B2 MnNi in No. 221 by DFT-r2SCAN -> elastic stiffness coefficient c12 118.0 GPa, elastic stiffness coefficient c13 144.5 GPa, elastic stiffness coefficient c33 173.5 GPa, elastic stiffness coefficient c44 123.4 GPa, largest on-site spin moment 3.834 Bohr magnetons, Poisson's ratio (Voigt–Reuss–Hill average) 0.326
alpha-Fe by AM05 -> elastic stiffness coefficient c12 170.0 GPa, elastic stiffness coefficient c44 128.0 GPa, largest on-site spin moment 2.119 Bohr magnetons; vs experimental value: C12 136 GPa (bcc, single crystal, 300 K, adiabatic), C44 116 GPa (α, 298 K), ordered moment 2.2 μB (for Fe, polarized neutron diffraction)
cubic FeS in No. 225 by DFT-PBEsol (remark: not the ground state; doubtful) -> elastic stiffness coefficient c12 12.71 GPa, Poisson's ratio (Voigt–Reuss–Hill average) 0.323
fcc Co by DFT-r2SCAN -> elastic stiffness coefficient c12 179.9 GPa, elastic stiffness coefficient c44 171.5 GPa, largest on-site spin moment 1.854 Bohr magnetons, Poisson's ratio (Voigt–Reuss–Hill average) 0.285, polycrystalline longitudinal sound velocity 6.304 km/s, S-wave velocity of the polycrystalline material 3.454 km/s; vs experimental value: C12 160 GPa (298 K), C44 92 GPa (298 K), Poisson's ratio 0.337 (β (fcc), 298 K); Co (P63/mmc): longitudinal speed of sound 5.73 km/s (polycrystal), transverse speed of sound 3.1 km/s (293 K); Co (cubic close-packed (fcc), nanocrystalline, Fm-3m): ordered moment 1.8 μB (film, 21.6 nm, for Co, 300 K, SQUID magnetometry)
cubic Ni in No. 225 by DFT-PBE -> elastic stiffness coefficient c12 159.7 GPa, elastic stiffness coefficient c44 132.9 GPa, largest on-site spin moment 0.721 Bohr magnetons, Poisson's ratio (Voigt–Reuss–Hill average) 0.290, polycrystalline longitudinal sound velocity 6.089 km/s, S-wave velocity of the polycrystalline material 3.309 km/s; vs experimental value: C12 150.8 GPa (0 K), C44 123 GPa (single crystal, mean of published measurements), ordered moment 0.6 μB (for Ni, reduced to saturation at 0 K), Poisson's ratio 0.31 (fcc), longitudinal speed of sound 6040 m/s (298 K), transverse speed of sound 2.96 km/s (polycrystal, 293 K)
cubic FePt3 in No. 221, lattice parameters set to Ni3Fe values by DFT-PBE -> elastic stiffness coefficient c12 686.3 GPa, elastic stiffness coefficient c44 376.4 GPa, largest on-site spin moment 2.466 Bohr magnetons, Poisson's ratio (Voigt–Reuss–Hill average) 0.347, polycrystalline longitudinal sound velocity 6.963 km/s, S-wave velocity of the polycrystalline material 3.370 km/s; vs experimental value: unstrained FePt3 (phase not stated): ordered moment 3.3 μB (for Fe)
Heusler Co2MnSi in No. 225 by DFT-PBEsol -> elastic stiffness coefficient c12 195.3 GPa, elastic stiffness coefficient c44 160.0 GPa, largest on-site spin moment 2.848 Bohr magnetons, Poisson's ratio (Voigt–Reuss–Hill average) 0.292, polycrystalline longitudinal sound velocity 7.263 km/s, S-wave velocity of the polycrystalline material 3.939 km/s; vs experimental value: ordered moment 3.6 μB (L21, for Mn)
cubic RuFe in No. 221 by PW91 -> elastic stiffness coefficient c12 194.2 GPa, elastic stiffness coefficient c44 149.8 GPa, largest on-site spin moment 2.399 Bohr magnetons, Poisson's ratio (Voigt–Reuss–Hill average) 0.319, polycrystalline longitudinal sound velocity 5.855 km/s, S-wave velocity of the polycrystalline material 3.018 km/s
cubic Al2CrMn in No. 225 by DFT (LDA) -> elastic stiffness coefficient c12 143.6 GPa, elastic stiffness coefficient c44 125.9 GPa, largest on-site spin moment 2.145 Bohr magnetons, Poisson's ratio (Voigt–Reuss–Hill average) 0.302, polycrystalline longitudinal sound velocity 7.093 km/s, S-wave velocity of the polycrystalline material 3.776 km/s
Be2CrCo in Fm-3m by DFT-PBEsol -> elastic stiffness coefficient c12 147.1 GPa, elastic stiffness coefficient c44 147.1 GPa, largest on-site spin moment 2.129 Bohr magnetons, Poisson's ratio (Voigt–Reuss–Hill average) 0.293, polycrystalline longitudinal sound velocity 6.915 km/s, S-wave velocity of the polycrystalline material 3.741 km/s
L12 PtFe3 by DFT-PBEsol -> elastic stiffness coefficient c12 165.1 GPa, elastic stiffness coefficient c44 101.3 GPa, largest on-site spin moment 2.609 Bohr magnetons, Poisson's ratio (Voigt–Reuss–Hill average) 0.355, polycrystalline longitudinal sound velocity 4.633 km/s, S-wave velocity of the polycrystalline material 2.199 km/s; vs experimental value: ordered moment 2.7 μB (ordered fcc, for Fe)
RhRuZn2 in Fm-3m by DFT-PBEsol -> elastic stiffness coefficient c12 184.7 GPa, elastic stiffness coefficient c44 128.6 GPa, largest on-site spin moment 0.542 Bohr magnetons, Poisson's ratio (Voigt–Reuss–Hill average) 0.343, polycrystalline longitudinal sound velocity 5.343 km/s, S-wave velocity of the polycrystalline material 2.612 km/s
L21 SnCo2V by DFT-PBEsol -> elastic stiffness coefficient c12 171.3 GPa, elastic stiffness coefficient c44 104.4 GPa, largest on-site spin moment 1.017 Bohr magnetons, Poisson's ratio (Voigt–Reuss–Hill average) 0.341, polycrystalline longitudinal sound velocity 5.639 km/s, S-wave velocity of the polycrystalline material 2.770 km/s
rock-salt CrN in No. 225 by DFT-PBEsol (remark: not the ground state) -> elastic stiffness coefficient c12 95.31 GPa, elastic stiffness coefficient c44 66.24 GPa, largest on-site spin moment 1.847 Bohr magnetons, Poisson's ratio (Voigt–Reuss–Hill average) 0.298, polycrystalline longitudinal sound velocity 7.210 km/s, S-wave velocity of the polycrystalline material 3.869 km/s; vs experimental value: ordered moment 2.4 μB (for Cr, in the orthorhombic phase below the Néel point, by neutron diffraction); CrN (Fm-3m): Poisson's ratio 0.22 (film)
B2 CoTi by DFT-r2SCAN -> elastic stiffness coefficient c12 104.5 GPa, elastic stiffness coefficient c44 89.78 GPa, largest on-site spin moment 1.364 Bohr magnetons, Poisson's ratio (Voigt–Reuss–Hill average) 0.269, polycrystalline longitudinal sound velocity 6.457 km/s, S-wave velocity of the polycrystalline material 3.627 km/s; vs experimental value: C12 129 GPa (rectangular parallelepiped resonance), C44 68 GPa (rectangular parallelepiped resonance)
L10 FeNi by DFT-PBEsol -> elastic stiffness coefficient c12 43.45 GPa, elastic stiffness coefficient c13 164.3 GPa, elastic stiffness coefficient c33 340.9 GPa, elastic stiffness coefficient c44 145.8 GPa, largest on-site spin moment 2.542 Bohr magnetons; vs experimental value: Fe0.5Ni0.5 (alloy, Fm-3m): ordered moment 2.6 μB (for Fe, neutron diffraction and magnetometry)